At the HSE06 level, B2 ruthenium aluminide in Pm3̄m (-1.5% equibiaxial strain in (110)) shows an average volume per atom of 13 Å³ per atom. When unstrained RuAl (Pm-3m) is measured, the volume is 13.39 Å³/atom (diffraction).
According to HSE06, Zr₂Bi in I4/mmm has an average volume per atom of 24 Å³ per atom.
At the r²SCAN level, B₄N₃P in Cm (-0.5% equibiaxial strain in (001)) shows an average volume per atom of 7 Å³ per atom.
At the HSEsol level, SrCaNb₂B₈ in Immm shows an average volume per atom of 11 Å³ per atom.
At the GFN1-xTB (tight binding) level, InAl₃P₂As₂ in Amm2 (+3.6% [100] uniaxial strain) shows an average volume per atom of 23 Å³ per atom.
According to PBEsol, Cs₂NaZnF₆ in Fm3̄m (at 4 gigapascals) has an average volume per atom of 15 Å³ per atom.
At the r²SCAN level, CoRuF₆ in R3̄ (at 3 gigapascals) shows an average volume per atom of 12 Å³ per atom.
According to LDA, CuYTe₂ in R3m has an average volume per atom of 30 Å³ per atom.
According to TM, lanthanum zirconate (La₂Zr₂O₇) in C2/m has an average volume per atom of 18 Å³ per atom. In the lab, La2Zr2O7 (Fd-3m) shows a volume of 14.35 Å³/atom (diffraction).
According to rev-vdW-DF2, β1-trinickel silicide (+2% [110] uniaxial strain) has an average volume per atom of 11 Å³ per atom.
At the HISS+SOC level, CaPdSiN in P4/nmm shows an average volume per atom of 16 Å³ per atom.
At the rVV10 level, Sn₂PbGeSe₈ in P2/m shows an average volume per atom of 26 Å³ per atom.